With r2SCAN meta-GGA, we obtain for CaCoN [P42/mmc, #131] a theoretical lowest direct bandgap of 0.19 eV.
Calculations on BSe2 [Pnma] with HSE06 hybrid DFT yield a theoretical lowest direct bandgap of 2.75 eV.
With r2SCAN+U, we obtain for SrMnGeO5 [Pnnm] a theoretical lowest direct bandgap of 2.70 eV.
With r2SCAN+U, we obtain for CrO6V2 [Pc, #7] a theoretical lowest direct bandgap of 0.70 eV.
With HSE06 hybrid DFT, we obtain for AlO4P [I-4, #82] a theoretical lowest direct bandgap of 7.79 eV.
Calculations on Na5PI2 [R-3m] with HSE06 hybrid DFT yield a theoretical lowest direct bandgap of 0.85 eV.
Calculations on AgAlO4Zn2 [I-42m, #121] with HSE06 hybrid DFT yield a theoretical lowest direct bandgap of 2.43 eV.
Calculations on Be2CuN3W [R3m, #160] with r2SCAN meta-GGA yield a theoretical lowest direct bandgap of 1.61 eV.
With HSE06 hybrid DFT, we obtain for CsF2Hg [P4/nmm, #129] a theoretical lowest direct bandgap of 1.54 eV.
With r2SCAN meta-GGA, we obtain for MgAlGeN3 [Pna21] a theoretical lowest direct bandgap of 3.72 eV.
With r2SCAN+U, we obtain for Fe21Ga7O40 [C2, #5] a theoretical lowest direct bandgap of 0.84 eV.
Calculations on CrO2 [Pmmn, #59] with HSE06 hybrid DFT yield a theoretical lowest direct bandgap of 1.32 eV.
With HSE06 hybrid DFT, we obtain for Ga2GeSi2Te3 [P-3m1, #164] a theoretical lowest direct bandgap of 0.89 eV and a theoretical band gap with SOC of 0.38 eV.
With r2SCAN+U, we obtain for FeInO4Y [Cm, #8] a theoretical lowest direct bandgap of 0.48 eV.
Calculations on Zn2MoTc2N6 [P1] with HSE06 hybrid DFT yield a theoretical lowest direct bandgap of 0.67 eV.
Calculations on Ge2S14Y6Zn [P3, #143] with HSE06 hybrid DFT yield a theoretical lowest direct bandgap of 3.13 eV, a mass per unit volume of 4.11 g/cm^3 and an energy above the lowest-energy combination of other phases of 26 meV atom⁻¹.
With HSE06 hybrid DFT, we obtain for AgBI4 [P-42c] a theoretical lowest direct bandgap of 3.81 eV.
Calculations on Cl12K2Pt3Ti [P-1, #2] with HSE06 hybrid DFT yield a theoretical lowest direct bandgap of 2.77 eV and a theoretical band gap with SOC of 2.59 eV.
Calculations on MoNiO3 [P1, #1] with r2SCAN+U yield a theoretical lowest direct bandgap of 0.68 eV.
With HSE06 hybrid DFT, we obtain for O7P2Si [C2/c, #15] a theoretical lowest direct bandgap of 7.39 eV.
With r2SCAN+U, we obtain for F10Fe3Mn [P1, #1] a theoretical lowest direct bandgap of 1.19 eV.
Calculations on MoO5Sn [P-1, #2] with r2SCAN+rVV10 yield a theoretical lowest direct bandgap of 1.40 eV.
With HSE06 hybrid DFT, we obtain for NiAs-type MgTe [P63/mmc, #194] a theoretical lowest direct bandgap of 2.72 eV. In experiments on MgTe (F-43m), the band gap is 3.5 eV (quoted in the Experimental column of Table 1).
With r2SCAN+rVV10, we obtain for FeLa2S4 [P2/c, #13] a theoretical lowest direct bandgap of 0.37 eV.
Calculations on AgAuBr3 [C2/m, #12] with HSE06 hybrid DFT yield a theoretical lowest direct bandgap of 1.39 eV.
Calculations on O6V5 [P3112, #151] with r2SCAN meta-GGA yield a theoretical lowest direct bandgap of 0.39 eV.
Calculations on RbSrSi2NH6F22 [P1] with HSE06 hybrid DFT yield a theoretical lowest direct bandgap of 6.81 eV.
With HSE06 hybrid DFT, we obtain for ilmenite-type CaPbO3 [R-3] a theoretical lowest direct bandgap of 3.04 eV and a theoretical band gap with SOC of 2.82 eV.
Calculations on BeF2 [P42/nmc, #137] with r2SCAN0 yield a theoretical lowest direct bandgap of 11.85 eV, a mass per unit volume of 2.73 g/cm^3 and an energy above the lowest-energy combination of other phases of 64 meV atom⁻¹. Measurements on BeF2 (amorphous) find a density of 1.986 g/cm³ (298 K).
With r2SCAN meta-GGA, we obtain for H2N2O4Si3 [I-42m, #121] a theoretical lowest direct bandgap of 5.59 eV.
With HSE06 hybrid DFT, we obtain for ZrAuTl [F-43m] a theoretical lowest direct bandgap of 0.92 eV.
Calculations on ScGa3O6 [P21/m] with r2SCAN meta-GGA yield a theoretical lowest direct bandgap of 3.56 eV.